Compound; Space group; Case; Theory; Remark; Calculated bandgap [eV]; experimental value
Eu1 O3 Ti1; Pm-3m; -; r2SCAN; -; 0.0; -
Cs1 In1 Te2; I4/mcm; -; HSE06; -; 2.0; band gap 2.16 eV
As1 Li1 V1; P4/nmm; -; PBEsol; -; 0.0; -
CaZnOS; P63mc; -; r2SCANh; -; 3.8; band gap 3.7 eV (experimental value quoted from Sambrook et al. 2007)
As2 Os2 Sr1; I4/mmm; non-spin-polarized; r2SCAN; -; 0.0; -
Ba1 Cu1 S3 Sc1; P2_1/m; -; HSEsol; -; 1.4; Ba1 Cu1 S3 Sc1 (Cmcm): band gap 2.06 eV (powder, diffuse reflection spectroscopy)
SrNiO3; Pm-3m; -; r2SCAN+U; -; 0.0; -
K3AsS4; I-43m; -; r2SCAN; -; 2.4; -
B2 Ba2 Mg1 O6; R-3m; -; HSE06; -; 6.7; -
MnFeSe2; Pccm; -; HSE06; -; 2.1; -
Ca2 N1 Sb1 Sr1; P4/mmm; -; r2SCAN; -; 0.6; -
Np1 Ru2 Zn1; R-3m; -; PBE; -; 0.0; -
Cd1 Na1 Rb1 Se2; I-4m2; -; HSE06; -; 2.0; -
Br6 Ga1 Li1 Rb2; Fm-3m; -; HSE06; -; 2.4; -
double perovskite Ca2LuTaO6; -; -; HSE06; -; 5.7; -
Be1 Ni1 P1; Pnma; -; r2SCAN; -; 0.0; -
Mo1 O6 Pb1 Ra2; I4/m; -; HSE06; -; 2.3; -
B2 Mg1 N2 O1; Cmc2_1; -; HSE06; -; 6.1; -
Cl2 H1 Sc1; C2/m; -; HSE06; -; 4.3; -
ordered Cs0.75Rb0.25I; Pm-3m; -; HSE06; -; 4.9; -
Bi1 F6 Na1; R-3; -; r2SCAN; -; 3.9; -
K2 Pb1 Sr1; P6_3/mmc; -; HSE06; -; 0.0; -
Br3 In1 Mg1; Pnma; -; PBE; -; 2.2; -
As3 Cu4 P5 Si1; P1; -; HSE06; -; 1.6; -
Mg3 S1 Se1 Te1; P6_3mc; -; HSE06; -; 1.5; -
Cu2FeGeS4; I-42m; -; r2SCAN; -; 0.8; -
Cl1 Te2; P-1; non-spin-polarized; r2SCAN+D4; -; 0.7; -
As1 Nd1 O4; I4_1/amd; -; r2SCAN; 4f levels left out; 4.8; -
Al1 C1 Li1; Pnma; -; DD-r2SCANH; -; 2.0; -
Cs2 F6 Pb1; P-3m1; -; GW (G0W0 from HSE06); -; 8.0; -
needle-like SrHfSe3; -; -; HSE06; -; 0.9; -
Ca2 Li1 Tl1; Fm-3m; -; PBE; -; 0.0; -